Mn7(HPO4)4(PO4)2 (P-1): calculated and measured properties

Volume: calculated: r²SCAN+U 11.05 Å³/atom | expt.: 11.02 Å³/atom (298 K, diffraction)